compound; symmetry; system; measured; theory; remark; result
Al4Mo2O9; P-3c1; -; -; r²SCAN; -; net magnetic moment μ 0.00 μB per atom
Cu2O3Si; Immm; -; -; the study of doping limits (r²SCAN, against HSE06's band edges); -; "E_F − E_V at the p-type doping limit -0.50 eV; n-type doping limit below the conduction band minimum 1.09 eV"
Mg8Zn3GaSe12; Cm; -; -; HSEsol; -; "calculated E_g (with SOC) 1.16 eV; decomposition energy ΔE_d (compound minus competing phases) 75 meV per atom"
Ba9Ca3Fe8La4O30; P1; (11-1) surface; -; r²SCAN+U; -; surface energy per unit area 1.00 J m-2
AgHf2HgZr4; Pmmm; (111) surface; -; r²SCAN+rVV10; -; E_vac − E_F 3.56 eV
Cu5KSi3; Cmcm; -; -; r²SCAN; -; "shear modulus G 45 GPa; Young's modulus of elasticity 117 GPa"
CoCu4Ni2; I4/mmm; -; -; r²SCAN; -; K_0 183 GPa
Ti3Ru6AlGe2; Immm; -; -; r²SCAN; -; "shear modulus G 123 GPa; Young's modulus of elasticity 315 GPa"
hexagonal B2Mg; -; -; bulk modulus = 143.9 GPa (ceramic, resonant ultrasound spectroscopy); r²SCAN+rVV10; -; K_0 154 GPa
Ba2BiO11PV2; P21/c; -; -; r²SCAN; -; net magnetic moment μ 0.00 μB per atom
IrLaOP; P4/nmm; -; -; r²SCAN; -; V/N 17.4 Å^3/atom
ilmenite-type MgO3Si; -; -; density = 3.81 g/cm³ (ilmenite type, from unit cell); r²SCAN; -; "ρ_calc 3.81 g cm⁻³; decomposition energy ΔE_d (compound minus competing phases) 109 meV per atom; atomization energy per atom 5.94 eV/atom"
BaGe12Pd4; Im-3; -; -; r²SCAN; -; "ρ_calc 7.18 g cm⁻³; decomposition energy ΔE_d (compound minus competing phases) 99 meV per atom; atomization energy per atom 4.04 eV/atom; DOS(E_F) 0.48 per eV per atom"
AsCsSe2; C2/c; -; -; r²SCAN; -; calculated band gap E_g 2.03 eV
Mg2Be6Te3Se5; Pm; -; -; r²SCAN+rVV10; -; K_0 64 GPa
Cd16HgMg7O32Zn8; C2/m; (001) surface; -; r²SCAN; -; surface energy per unit area 0.71 J m-2
FeNb8Si3; P422; -; -; r²SCAN; -; K_0 191 GPa
BaPdPt2; Cm; neutral V_Pd, Pd-rich conditions; -; r²SCAN; -; defect formation energy 0.75 eV
GaN3Sr3; P21/c; -; GaN3Sr3 (hexagonal, P63/m): density = 4.616 g/cm³ (235 K, X-ray density); r²SCAN+rVV10; -; "ρ_calc 5.19 g cm⁻³; decomposition energy ΔE_d (compound minus competing phases) 27 meV per atom; atomization energy per atom 4.16 eV/atom"
AgO3Ta; R-3c; (02-21) surface; -; r²SCAN+rVV10; -; surface energy per unit area 1.30 J m-2
Be7Cu16Ge7Se32SiSr; P-42m; -; -; HSE06; -; calculated band gap E_g 0.98 eV
Cu2MgSnSe4; I-4; (112) surface; -; r²SCAN; may be polar; surface energy per unit area 0.48 J m-2
HgTe4Zn3; I-42m; -; -; r²SCAN+rVV10; -; K_0 50 GPa
BiLiSr4Te3; Pnma; (100) surface; -; r²SCAN+rVV10; -; surface energy per unit area 0.57 J m-2